Q: What does AM05 give for Zr2Ni2Sn intermetallic in Cmmm?
A: The enthalpy of formation is -0.59 eV atom⁻¹.

Task: estimate the PET-OMAD-S (machine-learned potential) result for Ga2PSb in Pmn2_1.
Answer: enthalpy of formation -0.21 eV atom⁻¹

Task: estimate the GGA-PBEsol result for In3AlN3As in P3m1.
Answer: enthalpy of formation -0.11 eV atom⁻¹

Task: estimate the LDA result for Ga4AlP5 in Imm2.
Answer: enthalpy of formation -0.47 eV atom⁻¹

Q: What does r²SCAN give for the titanium tin selenide TiSn3Se8 in P2/m (remark: doubtful: it includes the strain energy of another functional's geometry)?
A: The enthalpy of formation is -0.60 eV atom⁻¹.

Q: What does GGA-PBEsol give for the gallium aluminum antimonide GaAl2Sb3 in C222_1?
A: The enthalpy of formation is -0.11 eV atom⁻¹.

Q: What does AM05 give for Na2SnZrSeS3 in Pm?
A: The enthalpy of formation is -1.11 eV atom⁻¹.

Q: What does r²SCAN+rVV10 give for the rhenium cobalt boride ReCoB2 in Amm2?
A: The enthalpy of formation is -0.22 eV atom⁻¹.

Task: estimate the RPA@PBEsol result for Heusler FeCo2Ga (remark: doubtful: it includes the strain energy of another functional's geometry).
Answer: enthalpy of formation -0.25 eV atom⁻¹
In experiments on it, the formation enthalpy is -103 kJ/mol, or -0.267 eV per atom (give or take 0.027, at 298 K, by direct synthesis calorimetry).

Q: What does HSE06 give for AgRhS2 in R-3m?
A: The enthalpy of formation is -0.56 eV atom⁻¹.

Task: estimate the PET-OMat-S (machine-learned potential) result for Cu3Sc3SeS5 in P31m.
Answer: enthalpy of formation -1.07 eV atom⁻¹

Task: estimate the RPA@r²SCAN result for the strontium magnesium carbide SrMgC4 in Cmmm.
Answer: enthalpy of formation 0.05 eV atom⁻¹